DFT results

Task: estimate the HSE06 hybrid DFT result for Sc$_2$TaFe (space group #44).
Answer: lowest optical phonon at the zone centre (negative if imaginary) 115.7 cm⁻¹

Task: estimate the HSE06 hybrid DFT result for Sr$_3$ZrFe$_2$O$_9$ (space group #123).
Answer: largest spin moment on one atom 3.720 μB

Task: estimate the rev-vdW-DF2 result for Cd$_3$Sn$_4$GeO$_8$ (space group #6) (under 3 GPa) (remark: doubtful: a label or description may not fit the structure that was computed).
Answer: mean distance from the Cd site to its first shell of neighbours 2.261 Å

Q: What does r2SCAN meta-GGA give for YIn3AlN5 (space group R3m)?
A: The bulk modulus is 141 GPa.

Q: What does r²SCAN+D3(BJ) give for AgS2O5 (space group C2/c)?
A: The volume is 15.2 Å³/atom.

Task: estimate the HSE06 hybrid DFT result for CrZn$_3$Se$_4$ (space group #215) (ferromagnetic (110) sheets with alternating magnetization).
Answer: calculated band gap 0.00 eV

Task: estimate the DFT (PBEsol) result for ZnAl$_2$HfN$_4$ (space group #121).
Answer: lowest optical phonon at the zone centre (negative if imaginary) 167.2 cm⁻¹, mean electronic relative permittivity 5.857, long-wavelength refractive index (mean over directions) 2.420 and birefringence (extraordinary less ordinary index) 0.038

Q: What does DFT (PBEsol) give for BaAg$_2$Sn$_3$ (space group #191) (remark: without LO-TO splitting)?
A: The top optical phonon is 161 cm-1.

Q: What does DFT (PBEsol) give for Pt5Cu (space group Cmmm) (on the lattice of Pt5Au)?
A: The density of states within about 0.2 eV of the Fermi level is 1.141 states/eV per atom.

Task: estimate the r²SCAN+rVV10 result for B2 nitinol.
Answer: volume 13.2 Å³/atom
In the lab, TiNi (P21/m) shows a volume of 13.68 Å³/atom (diffraction).

Task: estimate the r2SCAN meta-GGA result for LaMn$_2$Al$_5$ (space group #139) (in the unit cell of HfMn$_2$Al$_5$).
Answer: mean distance to the nearest neighbour 2.575 Å and mean distance from the La site to its 12 nearest neighbours 2.931 Å

Task: estimate the r2SCAN meta-GGA result for Cu3S2Se (space group P-4m2).
Answer: volume 18.1 Å³/atom

Q: What does optB88-vdW give for Ti$_3$SiGe (space group #63) (remark: doubtful: it includes the strain energy of another functional's geometry)?
A: The energy of formation is -0.40 eV/atom.

Task: estimate the PET-OMat-S (machine-learned potential) result for SrEu$_3$Mg$_4$ (space group #123).
Answer: shear modulus (Hill average) 14.20 GPa, Young's modulus (Hill average) 34.79 GPa, elastic constant C11 48.12 GPa, elastic constant C12 -1.56 GPa, elastic constant C13 16.77 GPa and elastic constant C33 29.22 GPa

Task: estimate the HSE06+D3 result for C$_3$H$_{12}$AlN (space group #160) (remark: doubtful).
Answer: hole mass (harmonic mean over directions) 3.598 m_e

Task: estimate the r2SCAN meta-GGA result for Na$_2$HgSnS$_2$Te$_2$ (space group #42) (uniaxially strained by +1.5% along [001]).
Answer: volume 32.5 Å³/atom